At the r²SCAN+rVV10 level, S₄Si in I4₁/amd shows a density of 2.03 g/cm^3 and an atomisation energy per atom of 3.70 eV atom⁻¹.

According to HSE06, AgLaSe₂ in P-42₁m has a calculated band gap of 1.9 eV.

At the phonons alone in r²SCAN, at 300 K level, B₄TiY in P6/mmm shows a r2SCAN electron mean free path at room temperature of 15.5 nm.

According to Boltzmann transport with scattering in proportion to the density of states (r²SCAN's bands fitted to HSE06's, with spin-orbit coupling), KTaTe₂ in P6₃/mmc (temperature: 600, bands: hse06, doping: 20) has a Seebeck coefficient at 600 K and an electron concentration of 10²⁰ cm⁻³ with a scattering rate proportional to the density of states of -303 uV/K and a p-type Seebeck coefficient S (10²⁰ cm⁻³, 600 K, DOS-proportional scattering) of 92 uV/K.

At the GGA-PBEsol level, Li3Ge in Fm-3m shows a logarithmically averaged phonon energy ħω_log of 18.0 meV, a London penetration depth λ_L in the clean limit of 40 nm, a ξ_0 (clean limit) of 1073 nm and a λ_ep⟨(ħω)²⟩ of 336 meV².

According to r²SCAN+U, F₃LiMn in R3c has a magnetic moment of 0.0 Bohr magnetons per atom.

At the isotropic Eliashberg theory in r²SCAN level, ThPtSi3 in I4mm shows a superconducting critical temperature T_c (isotropic Migdal–Eliashberg, r2SCAN) of 1.8 K.

At the r²SCAN+rVV10 level, BrCa₂Zn₂ in P6₃/mmc shows a transport spin polarization (negative if minority spins dominate) of 0.0 %, an rms Fermi velocity of 5.76 10⁵ m/s, a lowest intraband plasma frequency over all polarization directions of 0.53 eV, a ρλ figure of merit of 23.1 10⁻¹⁶ Ω m², a ρλ along the best axis of 15.7 10⁻¹⁶ Ω m² and a (ρλ)_max (worst axis) of 486.5 10⁻¹⁶ Ω m².

At the r²SCAN+rVV10 level, BeHI in P212121 shows a formation energy per atom of -0.4 eV atom⁻¹.

According to GGA-PBEsol, LuRuIr2B4 in P21/m has a formation energy per atom of -0.6 eV atom⁻¹.

According to r²SCAN, AlB₂BiO₆ in C2 has an electronic contribution to the dielectric constant of 2.98, a minimum optical phonon frequency at q = 0 of 114 cm^-1 and a highest zone-centre vibrational frequency including the LO shift of 1491 cm^-1.

As measured, ClZr (R-3m) has a formation enthalpy of -63 kcal/mol (single crystal, 298.15 K). At the r²SCAN+D4 level, ClZr in R-3m shows a formation energy per atom of -1.6 eV atom⁻¹.

According to HSE06, Ga₂GeMgO₆ in R3 has a calculated direct band gap of 4.93 eV, a density of 5.77 g/cm^3 and a formation energy with respect to competing phases of 56 meV atom⁻¹.

At the r²SCAN level, Zn2P2Se6 in C2/m shows an ε_∞ (r2SCAN) of 7.56.

As measured, BPt (P63/mmc) has a volume of 9.91 Å³/atom (diffraction). According to r²SCAN, BPt in P4/nmm has a V/N of 12 A^3/atom.

According to r²SCAN, IrPSr in P2₁3 has a formation energy per atom of -1.1 eV atom⁻¹.

At the r²SCAN level, FH₄Li₅ in R3m shows a hydrostatic piezoelectric strain constant of 3.1 pC/N, a lowest eigenvalue of the piezoelectric strain tensor d_3jk (field along polar axis 3) of -11.2 pC/N, a maximum shear-mode piezoelectric charge coefficient of 30.9 pC/N and a largest squared coupling factor of the thickness-shear mode of 24.3 %.

Experiment gives LiO3Ta (R3c) a band gap of 4.8 eV (powder, UV-vis diffuse reflectance). At the PBE0 level, ilmenite-type LiO₃Ta in R-3 shows a calculated band gap of 6.9 eV.

At the r²SCAN+rVV10 level, AgBr₃Pb in R3c (remark: without LO-TO splitting) shows a maximum zone-center phonon frequency (no LO-TO splitting) of 145 cm^-1.

According to a fit to the RPA's screening (on r²SCAN's bands), TlF-I in P4/nmm has a screening wave vector of 1.21 Å⁻¹.

According to r²SCAN+D4, Cl₄GaSc in P2/c has a formation energy per atom of -1.9 eV atom⁻¹.

According to r²SCAN+rVV10, CMgN₂ in R-3m has a V/N of 11 A^3/atom.

According to r²SCAN+rVV10, LaFeBeB in Pc (no spin) has a formation energy per atom of 0.0 eV atom⁻¹.

When IrSbAs (phase not stated) is measured, the band gap is 0.4 eV (ceramic, approximate thermal gap, sintered sample, data up to 800 K, resistivity versus temperature). According to HSE06, IrSbAs in P21/c has a calculated band gap of 1.3 eV.